Calculated properties

Stillinger-Weber (force field) run on tungsten(IV) sulfide, sheet, ε_biax = -2% in plane finished: softest optical mode frequency at q = 0 (negative if unstable) = 278.0 1/cm
MACE-MPA-0+D3(BJ) (machine-learned potential) run on As5 In8 P3 [P2, No. 3] finished: compression modulus = 64 GPa
DFT-PBEsol run on Li2TaNbO6 [R3], R3 order with 77% unlike pairs finished: D_calc = 5.968 g cm⁻³, mean nearest-neighbour distance = 1.946 Å, unit-cell parameter a = 5.141 Å, length of lattice vector c = 27.99 Å
PET-OMat-S+D3(BJ) (machine-learned potential) run on vacancy-ordered double perovskite cesium titanium(IV) chloride finished: softest optical mode frequency at q = 0 (negative if unstable) = 50.74 1/cm
WC run on Na2Mn3VO8 [R-3m] finished: magnetic moment per atom = 0.74 Bohr magnetons per atom
PBE+D3(BJ) run on As3 I3 Sb4 [Cm, No. 8], +4.5% uniaxial deformation along [001] finished: cell volume per atom = 30.5 Å³ per atom
DFT-PBEsol run on O13 Pb4 Sb2 Zr2 [Imm2, No. 44], -3.6% uniaxial deformation along [100] finished: cell volume per atom = 14.3 Å³ per atom
SevenNet-0+D3(BJ) (machine-learned potential) run on S4 Ti1 Zr1 [P3̄m1, No. 164], +3% biaxial strain parallel to (0001), zero out-of-plane strain finished: E_strain = 17.54 meV/atom, mean in-plane stress (negative in compression) = 4.466 GPa
DFT-PBEsol run on Ga1 N2 Y1 [P4/mmm, No. 123], at 3 gigapascals (remark: doubtful) finished: DOS near E_F (about ±0.2 eV) = 0.130 states/eV per atom
Tersoff (force field) run on wurtzite zinc monoxide [P6₃mc, No. 186], +0.5% uniaxial deformation along [112̄0] finished: cell volume per atom = 11.8 Å³ per atom [experiment: unstrained ZnO (P63mc): volume 11.90 Å³/atom (293 K, diffraction)]
DFT (LDA) run on CoNiGeSi [Pmn21], +2.4% uniaxial strain along [010] finished: maximum distance from Ge to its first-shell neighbors = 2.694 Å, mean lateral strain ε_lat = -1.098 %
hybrid DFT (HSE06) run on Ge1 Si1 Sn2 [P4̄m2, No. 115] (remark: doubtful: the step to a band edge, which was taken from another method's bands, may not hold here) finished: theoretical band gap = 0.61 eV
DFT-PBE run on Ge5 Si5 Sn2 [P3m1, No. 156], +2% uniaxial deformation along [112̄0] finished: cell volume per atom = 24.6 Å³ per atom
DFT (r2SCAN) run on In2GaAlO6 [P-6m2], at 2 GPa finished: softest optical mode frequency at q = 0 (negative if unstable) = 92.40 1/cm
hybrid DFT (HSE06) run on magnesium titanium trioxide [I4/mcm, No. 140], with the lattice vectors of MgHfO₃ finished: theoretical band gap = 3.38 eV [experiment: unstrained MgTiO3 (R-3): band gap 3.7 eV (298 K)]
DFT-PBE run on As5 Br4 Ca10 Cl1 [R3̄m, No. 166] finished: theoretical band gap = 1.48 eV
DFT-PBEsol run on paraelectric caesium dihydrogen phosphate, -3% uniaxial deformation along [001] (remark: without LO-TO splitting) finished: ω_max(Γ) = 2507 1/cm [experiment: unstrained CsH2PO4 (P21): highest zone-centre phonon 2680 cm⁻¹ (80 K, Raman)]
PET-OMat-S (machine-learned potential) run on Al2 As1 Sb1 [R3m, No. 160] finished: c44 = 28.70 GPa
HSE06@PBE run on Al1 Ga2 In1 O6 [R3, No. 146] finished: theoretical direct band gap = 4.395 eV
DFT (r2SCAN) run on CoZnO2 [R-3m], started as R-3m (remark: not the ground state) finished: magnetic moment per atom = 0.75 Bohr magnetons per atom
DFT (r2SCAN) run on Al2 Mg1 O6 Si1 [P3̄m1, No. 164], biaxial ε_∥ = -3%, (0001) plane finished: theoretical direct band gap = 3.036 eV
DFT (r2SCAN) run on iron diboride [P6/mmm, No. 191], +2.4% uniaxial deformation along [0001] finished: DOS near E_F (about ±0.2 eV) = 0.560 states/eV per atom, mean Fermi speed = 3.322 10⁵ m/s, spin polarization ratio near the Fermi energy = -13.72 %, largest on-site spin moment = 1.852 μB
DFT-PBEsol run on TiSe [P63/mmc] finished: unit-cell parameter a = 3.358 Å, length of lattice vector c = 6.754 Å, D_calc = 6.388 g cm⁻³, mean nearest-neighbour distance = 2.571 Å, d_min(Ti–first shell) = 2.571 Å, maximum distance from Ti to its first-shell neighbors = 2.571 Å [experiment: a = 3.572, c = 6.205 Å (NiAs type)]
PET-OMat-S (machine-learned potential) run on MoSiC2 [P63mc] (remark: without LO-TO splitting) finished: ω_max(Γ) = 781 1/cm